| compound | space group | functional | ΔHf [eV per atom] | observed |
|---|---|---|---|---|
| CdMnO3 | Pnma | DFT (r2SCAN) | -1.7 | - |
| CuS | C2/c | DFT-PBE | -0.1 | CuS (P63/mmc): formation enthalpy -53.1 kJ/mol (298 K) |
| MnO2 | P42/m | DFT (r2SCAN) | -2.0 | MnO2 (phase not stated): formation enthalpy -520 kJ/mol (298 K) |
| Cs2NaCrI6 | P-3m1 | DFT (r2SCAN) | -1.3 | - |
| beta-MnSe | - | hybrid DFT (HSE06) | -1.1 | MnSe (Fm-3m): formation enthalpy -156 kJ/mol (give or take 0.054, at 298 K, by Knudsen effusion) |
| NaAg4S2I | Cm | r2SCAN+rVV10 | -0.4 | - |
| LiBaSb | P-62m | HSEsol | -1.1 | - |
| Pd3Pt3Sn2Ge | P-62m | DFT (r2SCAN) | -0.5 | - |
| CaMn2Sb2 | I41md | DFT (r2SCAN) | -0.6 | - |
| KFeO2 | C222 | r2SCAN+U | -1.7 | KFeO2 (Pbca): formation enthalpy -691 kJ/mol (298 K, thermochemical tables) |
| KAlSi3O8 | P3 | DFT (r2SCAN) | -3.0 | KAlSi3O8 (sanidine, C2/m): formation enthalpy -3959.6 kJ/mol (298.15 K) |
| BaAl2S4 | Ama2 | r2SCAN+rVV10 | -1.7 | - |